Calculated properties

According to DFT (PBEsol), SrCaCdAsSb in Cmc21 has an atomic volume of 28.4 Å³ per atom.
According to DFT (PBEsol), TiTaCo2Si2 in Amm2 (-2.4% biaxial strain in the (010) plane) has an atomic volume of 12.7 Å³ per atom.
According to MACE-MPA-0 (machine-learned potential), Ga2Si2O7 in Fd-3m has an atomic volume of 8.9 Å³ per atom.
According to PET-MAD-S 1.6+D3(BJ) (machine-learned potential), B3 MgTe has an atomic volume of 33.1 Å³ per atom. As measured, MgTe (P63mc) has a volume of 32.42 Å³/atom (diffraction).
At the mBEEF level, the zirconium tin copper nitride ZrSn<sub>2</sub>CuN in P4/mmm shows an atomic volume of 18.5 Å³ per atom.
According to r2SCAN meta-GGA, zircon-type LaVO<sub>4</sub> (at a pressure of 1.5 GPa) has an atomic volume of 15.0 Å³ per atom. In the lab, LaVO4 (P21/c) at ambient pressure shows a volume of 13.90 Å³/atom (293 K, diffraction).
According to DFT (PBEsol), In2SSe2 in Cm has an atomic volume of 27.5 Å³ per atom.
According to r2SCAN meta-GGA, the zinc indium tin oxide ZnIn<sub>2</sub>SnO<sub>6</sub> in R3 (uniaxial strain ε = -1.2% along [0001]) has an atomic volume of 12.0 Å³ per atom.
At the N12 level, La<sub>2</sub>PdCuAl<sub>4</sub> intermetallic in Amm2 shows an atomic volume of 20.5 Å³ per atom.
According to r2SCAN+SOC, ReIr<sub>5</sub> intermetallic in Cmmm ((001) in-plane biaxial strain of +1.5%) has an atomic volume of 14.5 Å³ per atom.
At the SevenNet-l3i5+D3(BJ) (machine-learned potential) level, In3Al2As5 in R3m (at 1 GPa) shows an atomic volume of 25.8 Å³ per atom.
According to r2SCAN meta-GGA, spinel MgIn<sub>2</sub>Se<sub>4</sub> has an atomic volume of 26.0 Å³ per atom.